We ran r2SCAN+U on V2F7 (space group C2/c) and found that its volume per atom is 14.3 Å³ per atom. When W2Bi3SbO12 (space group P1) is calculated with r²SCAN, the volume per atom is 13.9 Å³ per atom. When Na4Fe(P3O9)2·4H2O (space group P-1) is calculated with r2SCAN+U, the volume per atom is 10.9 Å³ per atom. When Ga4CdSb4Se (space group Cm) is calculated with r²SCAN, the volume per atom is 28.9 Å³ per atom. We ran r²SCAN on Ca2BN (space group C2/m) and found that its volume per atom is 19.8 Å³ per atom. We ran r²SCAN on Cu15Rh2Sr2 (space group R-3m) and found that its volume per atom is 14.2 Å³ per atom. When AlRbO2 (Fd-3m) is measured, the volume is 15.47 Å³/atom (diffraction). We ran r2SCAN+rVV10 on AlRbO2 (space group Fd-3m) and found that its volume per atom is 16.0 Å³ per atom. We ran PBE0 on MgBaO2 (space group P3121) and found that its volume per atom is 16.9 Å³ per atom.